TcBe4C3 (#166) was studied in r2SCAN (remark: the magnetic order is undecided), where its largest local moment equals 1.01 μ_B, its saturation magnetization equals 0.00 T, its absolute DOS spin polarization at EF equals 0.0 % and its energy gain of the FM state over the most stable alternative spin configuration equals -3.5 meV per magnetic atom.

LuNiCu4 (#216) was studied in r2SCAN, where its formation energy per atom equals -0.2 eV/atom.

Within the Bethe-Salpeter equation (on r2SCAN's bands), Na3YI6 (#146) is found to have a BSE binding energy of the lowest singlet exciton of 1.203 eV, an energy separation from S1 to the first bright excitonic state of 63 meV, a total oscillator strength of the lowest bright exciton of 0.13 per nm³, an oscillator strength of the first bright exciton along its strongest polarization direction of 0.4 per nm³ and an E(S1) − E(T1) of 155.8 meV.

Within r2SCAN, BaPd2P2 (#139) is found to have a calculated energy gap of 0.0 eV.

Within r2SCAN+rVV10, from the Fermi surface, La4H9 (#123) is found to have a mean plasma energy ħω_p of 2.80 eV.

Within PBEsol, Ba4PtP2 (#123) is found to have a formation energy per atom of -0.9 eV/atom.

Ac2Te3Cl (#14) was studied in HSE06, where its calculated energy gap equals 0.4 eV.

Li2Ti8O17 (#12) was studied in r2SCAN+rVV10, where its average volume per atom equals 13 Å³/atom.

HfTa2B2C (Cmmm) was studied in r2SCAN, where its average volume per atom equals 12 Å³/atom.

BaHgOTe (#36) was studied in r2SCAN with independent particles and vdW-DF-cx's gap, where absorption reaches 1 per μm, where its photon energy at α = 1 × 10⁴ cm⁻¹ equals 0.75 eV.

La4CTe4 (#215) was studied in r2SCAN+rVV10, where its theoretical density equals 6.24 g/cc, its signed distance to the hull of all other phases (positive above) equals 191 meV atom⁻¹, its crystal binding energy relative to isolated atoms equals 5.30 eV/atom and its N(EF) equals 0.36 per eV per atom.

Er3Sc (#221) was studied in r2SCAN (remark: 4f moments left out), where its largest local moment equals 0.49 μ_B, its saturation magnetization equals 0.00 T, its absolute DOS spin polarization at EF equals 0.0 % and its energy gain of the FM state over the most stable alternative spin configuration equals -11 meV per magnetic atom.

RbLiHfF6 (#62) was studied in r2SCAN, where its net magnetic moment μ equals 0.0 μB per atom.

BaPbHf2S6 (#31) was studied in r2SCAN+rVV10, where its lowest optical phonon frequency at Γ equals 36 cm⁻¹ and its frequency of the highest optical mode at the Γ point (LO–TO splitting included) equals 431 cm⁻¹.

Li2PtH4 (I4/mmm) was studied in r2SCAN, where its net magnetic moment μ equals 0.0 μB per atom.

NaMgF3 (#63) was studied in r2SCAN, where its average volume per atom equals 11 Å³/atom. Experiment gives NaMgF3 (Pnma) a volume of 11.23 Å³/atom (225 K, diffraction).

Within r2SCAN+D4, SbOBr (#31) is found to have a formation energy per atom of -1.1 eV/atom.

PdSn4 (#68) was studied in r2SCAN, for the best-conducting or the mean polarisation, where its lowest plasmon resonance energy (max-conductivity or avg. polarization) equals 14.13 eV.

LaSeF (#194) (temperature: 300) was studied in Boltzmann equation in r2SCAN, where its average lattice thermal conductivity at 300 K (r2SCAN) equals 5.19 W/m-K, its minimum over directions of the lattice thermal conductivity κl at 300 K from r2SCAN Boltzmann transport equals 4.91 W/m-K, its ratio of maximum to minimum directional lattice thermal conductivity at 300 K from the Boltzmann transport equation with the r2SCAN functional equals 1.09 and its fraction of the phonon thermal conductivity carried by interband tunneling at 300 K (r2SCAN BTE) equals 2 %.

Within a learned potential, harmonic, on a structure that the potential relaxed and DFT didn't, SnRuSe (#31) (element: Sn) is found to have a lowest Γ-point optical phonon frequency from a machine-learned potential (negative if imaginary) of 88 cm⁻¹, a maximum phonon frequency at Γ from a machine-learned interatomic potential (no NAC) of 289 cm⁻¹, a lowest cell-doubling zone-boundary phonon frequency (MLIP, imaginary modes shown as negative) of 59 cm⁻¹, a frequency of the most unstable phonon mode with a machine-learned interatomic potential (negative, or 0 if all modes are stable) of 0 cm⁻¹, a highest phonon frequency from a machine-learned interatomic potential of 293 cm⁻¹ and a ⟨ωph⟩ (ML potential) of 181 cm⁻¹.

LiZrP8 (P-1) was studied in PBEsol, where its formation energy per atom equals -0.3 eV/atom.

PrPd5Al2 (I4/mmm) was studied in phonons alone in r2SCAN, at 300 K, where its mean free path of conduction electrons at 300 K with the r2SCAN meta-GGA equals 21.0 nm.

Li2Si2O5 (#37) was studied in r2SCAN, where its theoretical density equals 2.45 g/cc, its signed distance to the hull of all other phases (positive above) equals -2 meV atom⁻¹ and its crystal binding energy relative to isolated atoms equals 5.80 eV/atom. In the lab, it shows a density of 2.454 g/cm³ (orthorhombic).

BaSb2Te2S2 (#62) was studied in r2SCANh, where its calculated energy gap equals 1.1 eV.

Within HSE06, Na2O2 (P4/mbm) is found to have a calculated direct band gap of 3.98 eV.

Nd3Te4 (I-43d) was studied in r2SCAN, where its formation energy per atom equals -1.7 eV/atom.

Within DD-r2SCANH with spin-orbit coupling, SbAsO4 (#62) is found to have a calculated energy gap of 5.9 eV.

Within r2SCAN+rVV10, from the optical spectrum, CaY2Te2Se (#71) is found to have a Drude plasma energy ħω_p of 4.18 eV.

LuCu5 (F-43m) was studied in r2SCAN, where its average volume per atom equals 14 Å³/atom.

Li3AuSn (#160) was studied in r2SCAN+rVV10, where its formation energy per atom equals -0.4 eV/atom.

IrAl4Ge (#140) was studied in r2SCAN, where its theoretical density equals 6.18 g/cc, its crystal binding energy relative to isolated atoms equals 4.53 eV/atom and its N(EF) equals 0.274 per eV per atom.

Within the Bethe-Salpeter equation (on r2SCAN's bands), KSbCl4 (Ama2) is found to have a BSE binding energy of the lowest singlet exciton of 0.987 eV, an energy separation from S1 to the first bright excitonic state of 0.000 meV, a total oscillator strength of the lowest bright exciton of 0.25 per nm³, an oscillator strength of the first bright exciton along its strongest polarization direction of 0.8 per nm³ and an E(S1) − E(T1) of 710.4 meV.